{"compound": "fluorite-type AuIn2", "method": "CHGNet 0.3.0 (machine-learned potential)", "remark": "without LO-TO splitting", "highest optical phonon frequency at Γ [cm-1]": 66}
{"compound": "Al2WO6", "space_group": "P-31m", "method": "r²SCAN", "remark": "without LO-TO splitting", "highest optical phonon frequency at Γ [cm-1]": 879}
{"compound": "BaSr2ZnSi2O8", "space_group": "P-3m1", "system": "-2.25% biaxial strain in the (11-20) plane, other dimensions held", "method": "r²SCAN", "remark": "without LO-TO splitting", "highest optical phonon frequency at Γ [cm-1]": 1054}
{"compound": "MgSc2SiN4", "space_group": "I-42m", "method": "r2SCAN+D3(BJ)", "remark": "without LO-TO splitting", "highest optical phonon frequency at Γ [cm-1]": 782}
{"compound": "SrMgAgSn2", "space_group": "I-4m2", "system": "-3% uniaxial strain along [001]", "method": "HSE06", "remark": "without LO-TO splitting", "highest optical phonon frequency at Γ [cm-1]": 240}
{"compound": "Pb2Ge3", "space_group": "Imma", "method": "PET-OMAD-S (machine-learned potential)", "remark": "without LO-TO splitting", "highest optical phonon frequency at Γ [cm-1]": 226}
{"compound": "NbAu", "space_group": "P4/mmm", "method": "HSE06", "remark": "without LO-TO splitting", "highest optical phonon frequency at Γ [cm-1]": 178}
{"compound": "CdAs2PbO6", "space_group": "R3", "system": "on the lattice of CdSb2PbO6", "method": "PBEsol", "remark": "without LO-TO splitting", "highest optical phonon frequency at Γ [cm-1]": 707}
{"compound": "HgZn3S2Se2", "space_group": "Pm", "system": "+2% uniaxial strain along [100]", "method": "Stillinger-Weber (force field)", "remark": "without LO-TO splitting", "highest optical phonon frequency at Γ [cm-1]": 436}
{"compound": "Al6Si5", "space_group": "R-3c", "system": "-2.4% biaxial strain in the (0001) plane", "method": "MACE-MPA-0 (machine-learned potential)", "remark": "without LO-TO splitting", "highest optical phonon frequency at Γ [cm-1]": 389}
{"compound": "ordered In0.2Ga0.8P0.2As0.8", "space_group": "R3m", "system": "at 1 GPa", "method": "PET-OMat-S+D3(BJ) (machine-learned potential)", "remark": "without LO-TO splitting", "highest optical phonon frequency at Γ [cm-1]": 360}
{"compound": "NiCuTe", "space_group": "F-43m", "system": "-1% biaxial strain in the (001) plane", "method": "PBEsol", "remark": "without LO-TO splitting", "highest optical phonon frequency at Γ [cm-1]": 230}
{"compound": "Sn7Se5Te2", "space_group": "R-3m", "method": "PBEsol", "remark": "without LO-TO splitting", "highest optical phonon frequency at Γ [cm-1]": 153}
{"compound": "LiTaPtHg", "space_group": "F-43m", "method": "HSE12s", "remark": "without LO-TO splitting", "highest optical phonon frequency at Γ [cm-1]": 396}
{"compound": "SrN6", "space_group": "Fddd", "method": "PBEsol", "remark": "without LO-TO splitting", "highest optical phonon frequency at Γ [cm-1]": 2169}
{"compound": "Hg3S2Se", "space_group": "Imm2", "method": "LDA", "remark": "without LO-TO splitting", "highest optical phonon frequency at Γ [cm-1]": 284}
{"compound": "MnFeAl2", "space_group": "P4/mmm", "system": "+2% biaxial strain in the (100) plane, other dimensions held", "method": "HSE06", "remark": "without LO-TO splitting", "highest optical phonon frequency at Γ [cm-1]": 294}
{"compound": "ordered Ta0.5Nb1.5CP", "space_group": "P3m1", "method": "r²SCAN", "remark": "without LO-TO splitting", "highest optical phonon frequency at Γ [cm-1]": 610}
{"compound": "CaZnGeSe4", "space_group": "I-4", "method": "r²SCAN", "remark": "without LO-TO splitting", "highest optical phonon frequency at Γ [cm-1]": 287}
{"compound": "Hg5Zn2S7", "space_group": "I-4m2", "method": "PBEsol", "remark": "without LO-TO splitting", "highest optical phonon frequency at Γ [cm-1]": 287}
{"compound": "CaHfGeO5", "space_group": "C2/c", "system": "+3% biaxial strain in the (001) plane, other dimensions held", "method": "PBEsol", "remark": "without LO-TO splitting", "highest optical phonon frequency at Γ [cm-1]": 823}
{"compound": "Mg4IrPdIn2", "space_group": "P-6m2", "method": "MACE-MPA-0 (machine-learned potential)", "remark": "without LO-TO splitting", "highest optical phonon frequency at Γ [cm-1]": 287}
{"compound": "Sc2Co", "space_group": "I4/mcm", "method": "PET-OMat-S (machine-learned potential)", "remark": "without LO-TO splitting", "highest optical phonon frequency at Γ [cm-1]": 219}
{"compound": "PbZnSnTe3", "space_group": "Imm2", "method": "r²SCAN", "remark": "without LO-TO splitting", "highest optical phonon frequency at Γ [cm-1]": 130}
{"compound": "Ti3Cu", "space_group": "Pm-3n", "method": "PBEsol", "remark": "without LO-TO splitting", "highest optical phonon frequency at Γ [cm-1]": 301}
{"compound": "In5GaP5As", "space_group": "P3m1", "system": "-1% biaxial strain in the (11-20) plane", "method": "GFN1-xTB (tight binding)", "remark": "without LO-TO splitting", "highest optical phonon frequency at Γ [cm-1]": 369}
{"compound": "Pb2MgI6", "space_group": "P-31m", "method": "PET-OMAD-S+D3(BJ) (machine-learned potential)", "remark": "without LO-TO splitting", "highest optical phonon frequency at Γ [cm-1]": 200}
{"compound": "27R-SiC", "space_group": "R3m", "method": "MACE-MPA-0 (machine-learned potential)", "remark": "without LO-TO splitting", "highest optical phonon frequency at Γ [cm-1]": 872, "lab value": "SiC (3-layer polytype, F-43m): highest zone-centre phonon = 795 cm⁻¹ (Raman)"}
{"compound": "Ba2Sc2Ag2SeS5", "space_group": "Cm", "method": "MACE-MPA-0 (machine-learned potential)", "remark": "without LO-TO splitting", "highest optical phonon frequency at Γ [cm-1]": 262}
{"compound": "ordered Mg0.25Cd0.25Zn0.5S", "space_group": "R3m", "method": "PET-MAD-S 1.6 (machine-learned potential)", "remark": "without LO-TO splitting", "highest optical phonon frequency at Γ [cm-1]": 389}
{"compound": "CdAs2", "space_group": "I4122", "system": "-1.6% uniaxial strain along [001]", "method": "PET-OMAD-S (machine-learned potential)", "remark": "without LO-TO splitting", "highest optical phonon frequency at Γ [cm-1]": 249}
{"compound": "LaRh2B2O", "space_group": "I4/mmm", "method": "PBEsol", "remark": "without LO-TO splitting", "highest optical phonon frequency at Γ [cm-1]": 666}